Computed values

Mg2CdMoO6 (R3) | hybrid DFT (HSE06) | calculated Eg^dir 3.69 eV
YOBr (yttrium oxide bromide) (P4/nmm) | r²SCAN+D4 | mean atomic volume 20.5 A^3/atom
InZrTe₂ (R3̄m) | DFT (r2SCAN) | mean atomic volume 29.8 A^3/atom
LiMg2In2 (Cmcm) | DFT (r2SCAN) | enthalpy of formation -0.21 eV per atom
BaGa₂Se₄ (Cccm) | r²SCAN+rVV10 | mean effective mass m* of the heavier charge carrier 1.00 m_e | heavier-to-lighter carrier mean effective mass ratio 2.62
NaSbP2Se6 (P21) | r²SCAN+rVV10 | mean atomic volume 25.6 A^3/atom
Cd₂OF₂ (Cc) | rev-vdW-DF2 | enthalpy of formation -1.78 eV per atom
Cs₂Ta₃ReO₁₂ (R3m) | at 0 K, r²SCAN | largest linear electro-optic coefficient at constant strain 39.93 pm/V | clamped Pockels figure of merit n³r maximised over direction 425.9 pm/V | highest ratio of constant-strain n³r to relative permittivity along the field 8.20 pm/V
BaMgSiH (P4/nmm) | isotropic Eliashberg theory in PBEsol | Tc (isotropic Migdal–Eliashberg) 1.0 K
LiBF₄ (lithium borofluoride) (I4₁/amd) | r²SCAN, of the electrons alone, at long wavelengths | birefringence δ 0.010 | refractive index 1.380
A15 trimolybdenum silicide | DFT (r2SCAN) | mean atomic volume 14.6 A^3/atom [experimental value: volume = 14.61 Å³/atom (diffraction)]
Ti₂Au₂Cd₅ (I4/mmm) | DFT-PBE | smallest principal value of the plasma frequency tensor 3.28 eV | ħω_p (largest principal component) 5.73 eV | root mean square Fermi velocity 7.30 10⁵ m/s | resistivity–mean free path product 15.9 10⁻¹⁶ Ω m² | resistivity × electron MFP, best axis 13.3 10⁻¹⁶ Ω m² | ρ0λ along the worst transport axis 26.4 10⁻¹⁶ Ω m²
WMo₂Te₆ (R3m) | HSE06+D3 | magnetic moment per atom 0.00 μ_B/atom
HoTiTaO₆ (Pna2₁), start: r²SCAN | G0W0 from r²SCAN (remark: 4f levels left out) | smallest vertical quasi-particle gap at the G₀W₀ level with an r²SCAN reference 5.23 eV | lowest direct bandgap relative to the fundamental bandgap (one-shot GW from r2SCAN) 0.00 eV
KWO₂N (Pmc2₁) | r²SCAN+rVV10 | mass density 6.89 g/cm3 | E_compound − E_competing phases 35 meV atom⁻¹ | cohesive energy per atom 5.76 eV per atom
Th₂TcN₃ (Immm) | DFT (r2SCAN) (remark: the magnetic order is undecided) | maximum magnetic moment on an individual atom 0.23 μ_B | spontaneous magnetization 0.00 T | absolute value of the spin polarization at EF 0.0 % | min(E_non-FM) − EFM -4 meV per magnetic atom
HgZnCl₄ (I4̄) | DD-r²SCANH with spin-orbit coupling | DD-r²SCANH direct–fundamental gap difference Eg,dir − Eg 0.00 eV
BaY₂F₈ (BYF) (C2/m) | DFT (r2SCAN) | enthalpy of formation -4.43 eV per atom
La₆RuPt (P2₁/m) | DFT-PBEsol | enthalpy of formation -0.39 eV per atom
SrSbS₂F (P2₁/m) | r²SCAN+rVV10 with independent particles and HSE06's gap | high-frequency dielectric constant ε∞ in the independent-particle approximation 8.62 | variation of the optical absorption onset with polarisation 1.22 eV | maximum theoretical power conversion efficiency (PCE) of a solar absorber layer 500 nm thick 24.9 % | linear absorption coefficient at a wavelength of 589 nm 10.88 per μm
TiNiP₈ (P3̄1c), wavelength: 633, thickness: 10 | DFT-PBEsol | ⟨σ_abs⟩/V over the 400–700 nm band for a small sphere in H₂O 11.8 μm² per μm³ | ⟨σ_abs⟩/V over the 700–1350 nm band for a small sphere in H₂O 5.1 μm² per μm³ | ⟨ε2^inter⟩ (λ = 800–2500 nm) 49.9
Pd₆SnPo₂ (I4mm) | DFT (r2SCAN) | mass density 10.99 g/cm3 | E_compound − E_competing phases 4 meV atom⁻¹ | cohesive energy per atom 3.93 eV per atom | total DOS at the Fermi energy 0.40 per eV per atom
Na₄LiMg₂AlF₁₂ (P2₁) | r²SCAN, of the electrons alone, at long wavelengths | refractive index 1.378 | birefringence δ 0.000
ZnRh2O4 (Fd-3m), temperature: 300, grain: 20 | Boltzmann equation in r²SCAN | Tr(κL)/3 at room temperature from DFT (r2SCAN) and the Boltzmann transport equation 52.66 W m⁻¹ K⁻¹ | lattice thermal conductivity along the least conductive direction at room temperature (BTE, r2SCAN) 52.66 W m⁻¹ K⁻¹ | κL,max/κL,min at room temperature (r2SCAN, BTE) 1.00 | mean relative phonon linewidth at room temperature (BTE, r2SCAN) 0.3 % | Wigner coherence term as a fraction of the total lattice thermal conductivity at room temperature (r2SCAN, Boltzmann transport) 1 % | r2SCAN lattice thermal conductivity at room temperature for a grain size of 20 nm 9.3 W m⁻¹ K⁻¹